PBEsol run on ordered Hf0.5Ti0.5O2 [Pmn21], -1.2% biaxial strain parallel to (010) finished: volume = 18.3 Å³/atom
PET-OMAD-S (machine-learned potential) run on HfVNb2N4 [P2/m], +0.8% biaxial strain parallel to (100) finished: energy relative to the unstrained cell = 1.725 meV/atom, mean in-plane stress, positive in tension = 3.354 GPa
PBEsol run on Ba2TiSnO6 [P4/mmm], +1.5% biaxial strain parallel to (001) finished: energy relative to the unstrained cell = 5.500 meV/atom, mean in-plane stress, positive in tension = 4.497 GPa
rev-vdW-DF2 run on GeBiSb3S7 [P3m1] finished: hole mass (harmonic mean over directions) = 0.395 m_e
LDA run on CaCu5-type LaNi5, +1% biaxial strain parallel to (0001) finished: theoretical band gap = 0.00 eV [measured: unstrained LaNi5 (Haucke compound, P6/mmm): band gap = 0 eV (a metal, no gap)]
PBE run on marcasite-type RuTe2, uniaxial [100] strain of +3.6% finished: uniaxial stress, positive in tension = 4.339 GPa
PET-MAD-S 1.6 (machine-learned potential) run on ordered Ta0.5Nb0.5N [P3m1] finished: shear modulus (Hill average) = 62.94 GPa, Young's modulus (Hill average) = 173.6 GPa, elastic constant C11 = 287.6 GPa, elastic constant C12 = 192.0 GPa, elastic constant C13 = 166.2 GPa, elastic constant C33 = 616.5 GPa
PET-OMat-S (machine-learned potential) run on NaSb [P21/c] finished: volume = 30.6 Å³/atom [measured: volume = 29.80 Å³/atom (diffraction)]
r2SCAN run on Ag2TaNbO6 [R3], +0.8% biaxial strain parallel to (11-20) (remark: doubtful) finished: hole mass (harmonic mean over directions) = 1.816 m_e
PET-MAD-S 1.6+D3(BJ) (machine-learned potential) run on InGaAlN3 [P3m1] (remark: without LO-TO splitting) finished: highest zone-center phonon = 781 cm-1
PBE run on MgH2MoO5 [P-1], uniaxial strain ∥ [001]: +2%, transverse dimensions constant finished: energy relative to the unstrained cell = 1.102 meV/atom, uniaxial stress, positive in tension = 1.825 GPa
PBE run on In2AlN3 [P-3m1], at 4 GPa finished: volume = 11.3 Å³/atom
MACE-MPA-0 (machine-learned potential) run on half-Heusler LiZnAs [F-43m] finished: volume = 17.9 Å³/atom
PBE run on Te [Pm-3m] finished: density of states within about 0.2 eV of the Fermi level = 0.571 states/eV per atom, mean Fermi velocity = 15.72 10⁵ m/s
rVV10 run on WMoP2Br2 [P-6m2] finished: density of states within about 0.2 eV of the Fermi level = 1.009 states/eV per atom
PBE run on VSeTe, nanosheet finished: lattice constant a = 3.471 Å, lattice constant b = 6.001 Å, mean distance to the nearest neighbour = 2.574 Å, height between the outermost atoms = 3.532 Å, shortest distance from V to its first shell of neighbours = 2.503 Å, longest distance from V to its first shell of neighbours = 2.718 Å
HSE06@PBE run on ordered InP0.5As0.5 [Ama2] finished: theoretical band gap = 0.77 eV
PBEsol run on W2MoS3Se3, sheet, +3.6% uniaxial strain in its plane, at right angles to a shortest lattice vector, other dimensions held (remark: doubtful) finished: ionization potential = 5.44 eV
PBEsol run on ordered ZnS0.8Te0.2 [I-4m2], +0.5% biaxial strain parallel to (001) finished: volume = 20.9 Å³/atom
SevenNet-l3i5 (machine-learned potential) run on CsCl-type ScAl finished: volume = 19.3 Å³/atom
PBE+D3(BJ) run on K2Na2OBr2 [I4/mmm] finished: volume = 27.6 Å³/atom
PET-OMat-S (machine-learned potential) run on Ta2NbN3 [Pmm2], uniaxial [010] strain of +3% finished: volume = 11.8 Å³/atom
PBE run on CuAu-ordered In0.5Ga0.5P [P-4m2], -2% biaxial strain parallel to (001) (remark: doubtful) finished: static dielectric constant = 14.1
MACE-MPA-0 (machine-learned potential) run on Cu2GaAlO4 [P-3m1] finished: bulk modulus = 151 GPa
PBE run on YN [Fm-3m], in the ScN lattice finished: shear modulus (Hill average) = 188.0 GPa, Young's modulus (Hill average) = 487.1 GPa, elastic constant C11 = 856.8 GPa, elastic constant C12 = 167.2 GPa, elastic constant C44 = 122.2 GPa, Poisson's ratio (Hill average) = 0.296
r²SCAN+rVV10 run on zircon-type ThGeO4 finished: theoretical band gap = 4.67 eV
WC run on NbWSi [P-62m] finished: elastic constant C44 = 146.8 GPa, Poisson's ratio (Hill average) = 0.286, longitudinal speed of sound in a polycrystal = 6.070 km/s, transverse speed of sound in a polycrystal = 3.323 km/s, elastic Debye temperature = 444.1 K
LDA run on ordered Hf0.5Zr0.5Se2 [P21/m] (remark: doubtful: it includes the strain energy of another functional's geometry) finished: formation energy = -1.30 eV/atom
PBE run on 3R-AgNiO2 [R-3m], -1.6% uniaxial strain along [11-20] finished: density of states within about 0.2 eV of the Fermi level = 0.499 states/eV per atom, mean Fermi velocity = 2.308 10⁵ m/s, spin polarisation near the Fermi level = 73.29 %, largest spin moment on one atom = 0.714 μB, energy relative to the unstrained cell = 0.745 meV/atom, uniaxial stress, positive in tension = -1.244 GPa [measured: unstrained AgNiO2 (2H hexagonal, charge-ordered sqrt3 x sqrt3 cell, P6322): ordered moment = 1.522 μB (for Ni, 4 K, neutron powder diffraction)]
LDA run on SnSi2Ge3 [P3m1], uniaxial [0001] strain of +0.5% (remark: without LO-TO splitting) finished: highest zone-center phonon = 392 cm-1
PET-OMat-S (machine-learned potential) run on FeCoB2 [P21/m] finished: shear modulus (Hill average) = 131.1 GPa, Young's modulus (Hill average) = 338.5 GPa, Poisson's ratio (Hill average) = 0.291, longitudinal speed of sound in a polycrystal = 7.865 km/s, transverse speed of sound in a polycrystal = 4.272 km/s, elastic Debye temperature = 713.0 K
PBE+D3(BJ) run on Heusler LiAg2In finished: density of states within about 0.2 eV of the Fermi level = 0.267 states/eV per atom, mean Fermi velocity = 12.80 10⁵ m/s